First-principles data

Q: What does GLLB-SC give for In2Sn2O7 (Fd-3m)?
A: The electron effective mass is 0.23 m_e.

Task: estimate the PBEsol result for Nb (Im-3m) (-1% biaxial strain in the (001) plane).
Answer: volume 17 Å³/atom
When unstrained Nb (Im-3m) is measured, the volume is 18.07 Å³/atom (diffraction).